| Crystal | Space group | Case | Functional | Remark | Result | experiment |
|---|---|---|---|---|---|---|
| Rh₃Nb₂Ti | P4/mmm | - | r²SCAN+rVV10 | - | atomic volume 15.2 Å3/atom | - |
| pyrite-type GeN₂ | Pa-3 | +0.5% biaxial strain in the (001) plane | DFT (r2SCAN) | - | calculated band gap 2.86 eV | - |
| Cu2GeTe3 | Imm2 | -1% biaxial strain in the (010) plane | hybrid DFT (HSE06) | - | atomic volume 26.7 Å3/atom | - |
| Cd₂MgTe₃ | P-3m1 | - | DFT (r2SCAN) | - | DOS near EF (about ±0.2 eV) 0.291 states/eV per atom | - |
| TiVS4 | P2/m | on the lattice of HfVS4 | HISS | - | net magnetization 0.17 μ_B/atom | - |
| AlZr₅ | Cmmm | - | hybrid DFT (HSE06) | - | calculated band gap 0.00 eV | - |
| HfBaP₂O₈ | C2/m | -0.75% uniaxial strain along [001] | DD-PBE0+SOC | - | calculated band gap 8.66 eV | - |
| CuScLa₂ | P4mm | - | DFT (LDA) | doubtful | DOS near EF (about ±0.2 eV) 1.323 states/eV per atom | - |
| Mo₃NbHf | R3m | - | DFT-PBEsol | - | bulk modulus B0 216 GPa | - |
| In₂CuAuTe₄ | I-42m | - | PET-OMat-S (machine-learned potential) | without LO-TO splitting | highest-frequency Γ mode without LO–TO splitting 162 cm⁻¹ | - |
| KAcSeTe | R3m | - | DFT-PBEsol | - | static dielectric constant 12.2 | - |
| MoNbTa | I4/mmm | - | r²SCAN+SOC | - | E_f -0.07 eV atom⁻¹ | - |
| LaAg₃Ca₂ | P4/mmm | on the lattice of Ca2Mg3La | DFT (LDA) | - | calculated band gap 0.00 eV | - |
| Hf₄O | Pm-3m | - | hybrid DFT (HSE06) | - | E_f -1.04 eV atom⁻¹ | - |
| CuZnCaGe₂ | I-4m2 | - | MS-PBEl | - | calculated band gap 0.00 eV | - |
| BaSi2 | P6/mmm | - | DFT-PBEsol | - | atomic volume 24.1 Å3/atom | volume 26.87 Å³/atom (diffraction) |
| PtGdCdGe₂ | F222 | - | DFT (r2SCAN) | - | net magnetization 1.41 μ_B/atom | - |
| TaCo3 | Fmmm | - | DFT-PBEsol | - | net magnetization 0.51 μ_B/atom | - |
| TiK₂F₄Cl₂ | C2/m | - | DFT-PBEsol | - | atomic volume 19.2 Å3/atom | - |
| HgAg₂GeS₂Se₂ | Fmm2 | - | PET-OMAD-S (machine-learned potential) | - | bulk modulus B0 57 GPa | - |
| ordered Cd₀.₅Zn₀.₅S₀.₇₅Se₀.₂₅ | R3m | - | B1WC | - | calculated lowest direct band-gap energy E_dir 2.098 eV | - |
| rhombohedral AlLaO₃ | R-3c | +1.2% uniaxial strain along [1-100] | DFT (r2SCAN) | without LO-TO splitting | highest-frequency Γ mode without LO–TO splitting 759 cm⁻¹ | - |
| Zn₂SeSF₂ | P1 | - | HISS | doubtful: it includes the strain energy of another functional's geometry | mixing energy relative to ZnSeF and ZnSF in the C2 structure 5.160 meV/atom | - |
| IrRbS₂ | R-3m | - | DFT (r2SCAN) | - | average electron effective mass 0.39 mₑ | - |